Computed values

BiGaO3 (Cmc21) by r²SCAN -> shear modulus 53 GPa, elastic modulus (E) 135 GPa
NbPd3 (Pmmn), (010) surface by r²SCAN -> work function φ 4.75 eV
BaSr2SiO5 (I4/mcm) by r2SCAN+U ΔSCF, scaled to measurement -> predicted lowest Ce³⁺ 4f → 5d excitation energy 2.86 eV
CaMg2N2 (P-3m1) by r2SCAN+rVV10 -> heat of formation -1.03 eV per atom
Ta2WAu2 (I4/mmm), (112)-oriented surface by r2SCAN+rVV10 -> work function φ 4.39 eV
Ba2Ag2Te3 (C2/m) by r²SCAN -> crystal density 5.94 g/cm3, cohesive energy Ec 3.62 eV per atom
Zr11N12 (P-3m1) by PBEsol -> total magnetic moment per atom 0.00 μB per atom
BaHf6N8 (Pmm2) by r2SCAN+rVV10 -> crystal density 10.41 g/cm3, signed distance to the hull of all other phases (positive above) 27 meV atom⁻¹, cohesive energy Ec 7.24 eV per atom
TaNb2WSe8 (Imm2) by vdW-DF-cx -> crystal density 7.89 g/cm3, signed distance to the hull of all other phases (positive above) 10 meV atom⁻¹, DOS at EF 0.66 per eV per atom
Ti8O15 (P-1), (1-11)-oriented surface by r²SCAN -> surface energy per unit area 1.07 J m⁻²
Cu3MgGaSnO6 (C2), (13-1)-oriented surface by r²SCAN -> surface energy per unit area 0.91 J m⁻²
Ac2HfSe5 (Pnma) by r²SCAN -> compression modulus 71 GPa
PrNb3O9 (Pna21) by r²SCAN (remark: 4f moments left out) -> total magnetic moment per atom 0.00 μB per atom
fcc Cu by r²SCAN -> mean atomic volume 11.4 Å³ per atom [measured: volume = 11.83 Å³/atom (diffraction)]
GdPaZr6O16 (I-4m2) by r²SCAN -> heat of formation -3.76 eV per atom
HfZr2Ga (P4/mmm) by r²SCAN -> compression modulus 107 GPa